Computed values

| Crystal | Symmetry | lab value | Theory | Remark | Result |
|---|---|---|---|---|---|
| rhombohedral BaGeTe2 | R-3m | - | DFT (r2SCAN) | without LO-TO splitting | highest Γ-point phonon frequency 134 1/cm |
| monoclinic CdSe2O5 | C2/c | volume = 14.89 Å³/atom (298 K, diffraction) | DFT (r2SCAN) | - | volume per atom 15.2 Å3/atom |